First-principles data

1. rhombohedral Cd₂SSe in R3m, +3% biaxial strain in the (0001) plane: PET-OMAD-S (machine-learned potential) cell volume per atom 27.3 Å3/atom
2. α-tungsten: PET-MAD-S 1.6 (machine-learned potential) cell volume per atom 15.9 Å3/atom [observed: volume = 15.85 Å³/atom (diffraction)]
3. monoclinic Cd₂SeSO₈ in Pm, +1% biaxial strain in the (001) plane: SevenNet-0 (machine-learned potential) cell volume per atom 13.9 Å3/atom
4. tetragonal La₂MnHfO₆ in P4/mmm, at 6 GPa: DFT-PBEsol cell volume per atom 12.2 Å3/atom
5. tetragonal MnRuGa₂ in P4/mmm: DFT-PBEsol cell volume per atom 13.2 Å3/atom
6. monoclinic NiFe in P2/m: DFT-PBE cell volume per atom 11.3 Å3/atom [observed: NiFe (P4/mmm): volume = 11.49 Å³/atom (diffraction)]
7. tetragonal Hf₂Au in I4/mmm, -1.5% biaxial strain in the (001) plane: PET-MAD-S 1.6 (machine-learned potential) cell volume per atom 20.0 Å3/atom [observed: unstrained Hf2Au (I4/mmm): volume = 20.19 Å³/atom (diffraction)]
8. tetragonal BaFe2As2 in I4/mmm: DFT-PBE cell volume per atom 20.2 Å3/atom [observed: volume = 20.43 Å³/atom (293 K, diffraction)]
9. hexagonal molybdenum phosphide in P6₃/mmc, +1% biaxial strain in the (0001) plane: rev-vdW-DF2 cell volume per atom 14.6 Å3/atom [observed: unstrained MoP (P-6m2): volume = 14.35 Å³/atom (diffraction)]
10. hcp Ni in P63/mmc, +3% biaxial strain in the (0001) plane: PET-OMat-S (machine-learned potential) cell volume per atom 11.2 Å3/atom [observed: unstrained Ni (Fm-3m): volume = 10.94 Å³/atom (diffraction)]
11. orthorhombic Ge₂BiSb₃Te₈ in C222: DFT-PBEsol cell volume per atom 31.2 Å3/atom
12. rhombohedral Pd₄Al₃Ga in R3: DFT-PBE cell volume per atom 14.9 Å3/atom
13. rhombohedral PbCd₆S₇ in R3m: DFT (LDA) cell volume per atom 24.9 Å3/atom
14. tetragonal Sr₂NbTiO₆ in P4/mmm, at 2 GPa: DFT-PBEsol cell volume per atom 12.3 Å3/atom
15. CoZn5O6 in P3m1, +1% biaxial strain in the (0001) plane: DFT-PBEsol cell volume per atom 11.9 Å3/atom
16. rhombohedral Ru₄C₃Si in R3: DFT-r2SCAN cell volume per atom 11.9 Å3/atom
17. BC8 carbon: DFT-r2SCAN cell volume per atom 5.6 Å3/atom [observed: C (Fd-3m): volume = 5.67 Å³/atom (283 K, diffraction)]
18. trigonal Cs₂TiWCl₆ in P3̄m1: DFT-PBE cell volume per atom 28.3 Å3/atom
19. monoclinic CdSn₃O₄ in Cm: PW91 cell volume per atom 17.6 Å3/atom
20. trigonal W₄S₃Se₅ in P3m1, P3m1 order with 30% unlike pairs: PBE+D3(BJ) cell volume per atom 18.9 Å3/atom
21. trigonal Sn₂Se₃Te in P3m1: PBE+D3(BJ) cell volume per atom 26.3 Å3/atom
22. TiVO4 in I41md: PET-OMat-S (machine-learned potential) cell volume per atom 10.5 Å3/atom
23. rhombohedral Ti₄Co₇Ge₃Si₃ in R3m: MACE-MPA-0 (machine-learned potential) cell volume per atom 12.7 Å3/atom
24. Ga5Al2SbAs6 in R3m, at 6 GPa: MACE-MPA-0 (machine-learned potential) cell volume per atom 22.7 Å3/atom